Formula	Space group	Functional	Atomic volume [Å³ per atom]	expt.
beta-lithium aluminide	-	PBEsol	15.8	-
LaCuOTe (lanthanum copper oxytelluride)	P4/nmm, no. 129	r2SCAN+D4	20.2	-
MnSiO3	P21/c	revTPSS	11.7	volume 11.39 Å³/atom (diffraction)
Pt2Al3	P-3m1	LAK	16.2	-
AlB2-type niobium diboride	P6/mmm, no. 191	rev-vdW-DF2	9.2	-
CaV2O6 (calcium metavanadate)	C2/m, no. 12	r2SCAN+D4	14.4	-
cubic perovskite cesium calcium chloride	Pm-3m, no. 221	AM05	31.8	-
WCl6 (tungsten hexachloride)	R-3, no. 148	PBE	35.5	volume 25.50 Å³/atom (diffraction)
Au3Y	Pmmn, no. 59	rev-vdW-DF2	19.7	-
α-pentatantalum trisilicide	-	HSE06	15.8	volume 15.44 Å³/atom (diffraction)
monoclinic lithium zirconate	C2/c, no. 15	rVV10	10.4	-
Os4LaSb12	Im-3, no. 204	B3LYP	25.1	-
Zn2P2S6 (zinc phosphorus trisulfide)	C2/m, no. 12	SCAN	20.4	-
K2WO4	C2/m	PBE+U	19.4	volume 18.36 Å³/atom (diffraction)
PbFeO4B	Pnma, no. 62	optB88-vdW	12.4	volume 12.39 Å³/atom (293 K, diffraction)
Na2Ti6O13 (sodium hexatitanate)	C2/m, no. 12	r2SCAN+D4	12.1	volume 12.20 Å³/atom (diffraction)